Calculations on half-Heusler MnPdSb with r²SCAN yield a C12 of 90.07 GPa, a C44 of 40.15 GPa, a maximum local spin moment of 4.187 Bohr magnetons, a VRH Poisson's ratio of 0.368, a longitudinal acoustic velocity (polycrystalline average) of 4.255 km s⁻¹ and a transverse elastic wave velocity in the polycrystal of 1.944 km s⁻¹. In experiments on it, the ordered moment is 3.95 μB (for Mn, XMCD sum rules).
Calculations on cubic AgMo3 (Pm-3m) with PET-OMAD-S (machine-learned potential) yield a longitudinal acoustic velocity (polycrystalline average) of 5.623 km s⁻¹, a transverse elastic wave velocity in the polycrystal of 2.740 km s⁻¹ and an elastic-constant Debye temperature T_D of 368.6 K.
Calculations on CsCl-type ZrRu (at a pressure of 8 GPa) with r²SCAN (remark: doubtful) yield a Fermi velocity averaged over the Fermi surface of 7.145 10⁵ m/s.
Calculations on fluorite-type CoSi2 (-3% uniaxial deformation along [111], cell otherwise fixed) with PBEsol yield a lowest optical-branch frequency at the BZ center (negative for an imaginary mode) of 358.1 1/cm.
With PBE+D3(BJ), we obtain for rhombohedral ScSb3Se3Te3 (R3m) a ΔH_f of -0.5 eV atom⁻¹.
Calculations on a freestanding sheet of GeSe with PBE yield an ionization energy of 4.7 eV.
With PBE, we obtain for Ta5Ge3 (I4/mcm) (+0.5% uniaxial strain along [110]) a mean density of states in a window of roughly ±0.4 eV centred on E_F of 0.387 states/eV per atom, an E_strained − E_unstrained of 0.362 meV atom⁻¹ and a uniaxial stress (+ tensile, − compressive) of 1.343 GPa.
Calculations on orthorhombic Pb2ZrHfO6 (Pmm2) with MACE-MPA-0 (machine-learned potential) (remark: without LO-TO splitting) yield a highest phonon wavenumber at q = 0 (without LO–TO splitting) of 691 1/cm.
With rSCAN, we obtain for orthorhombic FeCoNi2B4 (Pmm2) (shear strain of +4.5% between the [100] and [010] directions) a mean density of states in a window of roughly ±0.2 eV centred on E_F of 0.339 states/eV per atom, a spin polarization near the Fermi level of 5.16 % and a maximum local spin moment of 1.712 Bohr magnetons.
With PET-OMat-S (machine-learned potential), we obtain for orthorhombic Ni3AgZn4 (Cmmm) a ΔH_f of -0.2 eV atom⁻¹.
With PBEsol, we obtain for rhombohedral YAlO3 (R-3c) (ε_[0001] = +1%, uniaxial) (remark: without LO-TO splitting) a highest phonon wavenumber at q = 0 (without LO–TO splitting) of 757 1/cm.
Calculations on cubic CoNi3Si8 (Pm-3m) (under biaxial strain of +1.6% in the (110) plane, other dimensions fixed) with PBEsol yield an average nearest-neighbour interatomic distance of 2.329 angstrom, a shortest Co–neighbor distance in the first coordination shell of 2.318 angstrom and a largest Co–ligand distance in the first coordination shell of 2.331 angstrom.
Calculations on monoclinic Ge2Sb2Se5 (Cm) (under biaxial strain of +0.8% in the (010) plane) with LAK yield a calculated minimum direct band gap of 0.325 eV.
With PET-OMAD-S (machine-learned potential), we obtain for Si2C3 (I-4m2) (+5.4% shear strain between [110] and [001]) an E_strained − E_unstrained of 19.47 meV atom⁻¹ and a shearing stress (τ) of 12.21 GPa.
With PBE+U, we obtain for orthorhombic Co3Fe2O6 (Pnnm) a unit cell dimension a of 5.123 angstrom, a b-axis lattice constant of 5.790 angstrom and a lattice parameter c of 8.735 angstrom.
With PBE, we obtain for Cd4S3Se (P-43m) (-2% uniaxial strain along [110]) a harmonic mean of the directional hole effective masses of 0.247 m_0, an E_strained − E_unstrained of 1.812 meV atom⁻¹ and a uniaxial stress (+ tensile, − compressive) of -0.955 GPa.
With r²SCAN, we obtain for a sheet of AlBN2 a lowest optical-branch frequency at the BZ center (negative for an imaginary mode) of 195.8 1/cm.
Calculations on monoclinic Mg2NiRhO5 (Cc) with r²SCAN yield a magnetic moment per atom of 0.3 μB per atom.
With PBE+U, we obtain for rhombohedral BaFe2HfO6 (R-3c) a magnetic moment per atom of 0.0 μB per atom.
Calculations on tetragonal Ti2PdZn (P4/mmm) (under biaxial strain of +2% in the (001) plane) with PBEsol yield a V/N of 15 Å³/atom.
With PBE+D3(BJ), we obtain for Hf3Ta2Se8Te2 (P3m1) a V/N of 24 Å³/atom.
With AM05, we obtain for rhombohedral NbSiC2 (R3m) a mean density of states in a window of roughly ±0.2 eV centred on E_F of 0.469 states/eV per atom and a Fermi velocity averaged over the Fermi surface of 3.363 10⁵ m/s.
With HSE06@PBE, we obtain for hexagonal K5AgS3 (P-62m) (under biaxial strain of +1% in the (0001) plane) a calculated bandgap of 2.0 eV.
With PBE, we obtain for orthorhombic BaScInSi2 (Cmmm) (under biaxial strain of -2.4% in the (001) plane) (remark: doubtful) an E_strained − E_unstrained of 6.132 meV atom⁻¹.
With PBEsol, we obtain for tetragonal Al2AsBi (P-4m2) a ΔH_f of -0.1 eV atom⁻¹.
Calculations on orthorhombic IrPtGe2 (Pmn2_1) (at a pressure of 3 GPa) with LDA yield a calculated bandgap of 0.0 eV.
With PBEsol+D3, we obtain for Al6P5As (P3m1) (at 2 GPa) an electron band mass of 0.31 m_0.
With r2SCAN0, we obtain for stannite Cu2HgSnSe4 (I-42m) a calculated minimum direct band gap of 1.125 eV. As measured, Cu2HgSnSe4 (I-42m) has a band gap of 0.17 eV (tetragonal).
Calculations on CrSBr (Pmmn) (spins alternating (110) planes) with LDA+U yield a calculated bandgap of 1.3 eV. In the lab, CrSBr (Pmmn) shows an optical gap of 1.34 eV (295 K, exciton resonance from polarised reflectance).
Calculations on hexagonal InGaSe2 (P-6m2) with LDA (remark: without LO-TO splitting) yield a highest phonon wavenumber at q = 0 (without LO–TO splitting) of 298 1/cm.
Calculations on ScTe (P63/mmc) (+3% uniaxial strain along [11-20], other dimensions held) with r²SCAN yield an average nearest-neighbour interatomic distance of 2.941 angstrom, a shortest Sc–neighbor distance in the first coordination shell of 2.920 angstrom and a largest Sc–ligand distance in the first coordination shell of 3.025 angstrom.
With PBE0@PBE, we obtain for monoclinic HfSi3O8 (P2/m) a calculated bandgap of 4.5 eV.